Calculated properties

| formula | functional | elastic constant C12 [GPa] | elastic constant C44 [GPa] | largest spin moment on one atom [μB] | Poisson's ratio (Hill average) | longitudinal speed of sound in a polycrystal [km/s] | transverse speed of sound in a polycrystal [km/s] | experiment |
|---|---|---|---|---|---|---|---|---|
| Ni (nickel) | r²SCAN | 170.3 | 146.4 | 0.834 | 0.285 | 6.245 | 3.421 | C12 = 153 GPa (fcc, 300 K), C44 = 118.5 GPa (single crystal, 298 K, demagnetised), ordered moment = 0.6 μB (for Ni, reduced to saturation at 0 K), Poisson's ratio = 0.31 (293 K), longitudinal speed of sound = 5600 m/s (298 K), transverse speed of sound = 3.15 km/s |